At the SevenNet-0 (machine-learned potential) level, a 2D slab of vanadium(IV) sulfide (+0.75% uniaxial strain in its plane, at right angles to a shortest lattice vector) shows a strain energy Es of 0.291 meV atom⁻¹ and a 2D uniaxial stress σ (positive in tension) of 0.422 N/m.
According to vdW-DF-cx, rutile titanium(IV) oxide has a ΔE relative to P21/c of 0.23 meV atom⁻¹.
At the SCAN level, Ba2TiSnO6 (#123) (+2.4% uniaxial strain along [001], other dimensions held) shows a computed minimum direct band gap of 3.122 eV.
At the HSE06 level, ordered Mg0.5Cd0.25Zn0.25O (#38) shows a computed minimum direct band gap of 2.993 eV.
At the PET-OMat-S (machine-learned potential) level, ordered In0.75Al0.25Se (#121) shows an average volume per atom of 27.9 Å3/atom.
According to GGA-PBE, La2ScAlO6 (#123) has an average volume per atom of 12.4 Å3/atom.
At the r²SCAN level, Sb2POI (#129) (remark: doubtful) shows an average DOS within approximately ±0.2 eV of the Fermi level of 0.070 states/eV per atom.
According to PET-OMAD-S (machine-learned potential), Cs2TiBrI5 (#107) has a G_VRH of 6.60 GPa, a modulus of elasticity (Hill average) of 16.81 GPa, an elastic modulus C11 of 23.24 GPa, an elastic modulus C12 of 5.00 GPa, an elastic modulus C13 of 9.16 GPa and an elastic modulus C33 of 18.04 GPa.
At the GGA-PBEsol level, Bi (C2/m) shows an average volume per atom of 32.3 Å3/atom. In experiments on Bi (R-3m), the volume is 35.07 Å³/atom (78 K, diffraction).
At the r²SCAN level, PbAl2SnO6 (#225) shows an average DOS within approximately ±0.2 eV of the Fermi level of 0.391 states/eV per atom.
According to HSE06@PBE, KInP2S7 (#5) (-0.75% biaxial strain in the (001) plane) has a computed E_gap of 3.11 eV.
According to r2SCAN+rVV10, FeSe (P4/nmm) (remark: doubtful) has an average DOS within approximately ±0.2 eV of the Fermi level of 0.721 states/eV per atom and an average Fermi velocity of 2.561 10⁵ m/s.
According to r²SCAN, BiCuSeO (#129) (at 2.5 GPa) has a relative volume variation of -2.729 %.
According to GGA-PBEsol, CoAu2Cu (#12) has a lattice parameter a of 8.679 angstrom, a unit-cell parameter b of 2.757 angstrom, a length of lattice vector c of 4.927 angstrom, a mass per unit volume of 14.77 g/cm³, a mean NN distance of 2.667 angstrom and an interaxial angle β in the conventional cell of 99.94 deg.
According to GGA-PBE, In2Hf2O7 (#12) has a conduction-band effective mass of 0.47 m₀.
At the LAK level, ordered Hf0.5Zr0.25Ti0.25O2 (#65) (remark: doubtful: it includes the strain energy of another functional's geometry) shows a formation energy per atom of -3.75 eV atom⁻¹.
At the PBE+D3(BJ) level, SrHgPBr (#25) (-2% uniaxial strain along [010]) shows a lattice parameter a of 4.559 angstrom, a unit-cell parameter b of 5.799 angstrom, a length of lattice vector c of 4.333 angstrom, a mass per unit volume of 5.785 g/cm³, a mean NN distance of 2.757 angstrom and a minimum first-shell distance around Br of 3.076 angstrom.
According to PBE+D3(BJ), Sb16Te3 (#166) (+1% biaxial strain in the (0001) plane) has a computed E_gap of 0.00 eV.
According to GGA-PBE, Cs2LaYZn2Te6 (#12) (+2% uniaxial strain along [001]) has a lattice parameter a of 17.20 angstrom, a unit-cell parameter b of 4.511 angstrom, a length of lattice vector c of 12.23 angstrom, a mass per unit volume of 4.864 g/cm³, a mean NN distance of 2.981 angstrom and a minimum first-shell distance around Zn of 2.673 angstrom.
At the r²SCAN level, Ti2V2Si3Pd (Pmmm) (on the lattice of Ti2V2Si3Ge) shows an average DOS within approximately ±0.2 eV of the Fermi level of 0.631 states/eV per atom.
According to PET-OMat-S (machine-learned potential), Ti2Nb3VN6 (P3m1) has an average volume per atom of 10.2 Å3/atom.
At the LDA level, a 2D slab of boron nitride (-2.4% uniaxial strain along a shortest lattice vector) (remark: without LO-TO splitting) shows a highest-frequency Γ mode without LO–TO splitting of 1458 cm⁻¹.
At the r²SCAN level, BeY2P2S (#187) shows a conduction-band effective mass of 0.60 m₀.
According to r²SCAN, W3Ag (Pm-3m) has a formation energy per atom of 0.58 eV atom⁻¹.
At the PET-OMat-S (machine-learned potential) level, GaSnTe2 (P4/mmm) shows a G_VRH of 17.42 GPa, a modulus of elasticity (Hill average) of 46.12 GPa, an elastic modulus C11 of 66.37 GPa, an elastic modulus C12 of 41.39 GPa, an elastic modulus C13 of 25.12 GPa and an elastic modulus C33 of 76.53 GPa.
At the optB88-vdW level, LaNi4Cu (#187) shows a magnetization M of 0.09 μB per atom.
At the RPBE+D3 level, WZ aluminium arsenide shows an average volume per atom of 23.2 Å3/atom. As measured, AlAs (F-43m) has a volume of 22.67 Å³/atom (diffraction).
According to GGA-PBE, a 2D slab of ordered In0.5Ga0.5S0.25Se0.75 (+4.8% biaxial strain in its plane) (remark: doubtful) has an electron affinity (EA) of 5.10 eV.
According to rSCAN, ScAlN2 (P-6m2) has a computed E_gap of 2.22 eV.
According to PBEsol+U, LiAgF2 (P4/mmm) has a computed minimum direct band gap of 1.870 eV.
According to SevenNet-l3i5 (machine-learned potential), CuSnO3 (C2/m) has a G_VRH of 29.18 GPa, a modulus of elasticity (Hill average) of 76.45 GPa, a VRH Poisson's ratio of 0.310, a polycrystalline longitudinal sound velocity of 4.309 km s⁻¹, a speed of sound (shear waves, polycrystal) of 2.261 km s⁻¹ and a ΘD (elastic) of 317.0 K.
At the SevenNet-0 (machine-learned potential) level, ordered Ta0.5Nb0.5Co3 (#123) (+1.5% uniaxial strain along [001]) shows a strain energy Es of 0.977 meV atom⁻¹ and a longitudinal stress in uniaxial tension (+) or compression (−) of 1.734 GPa.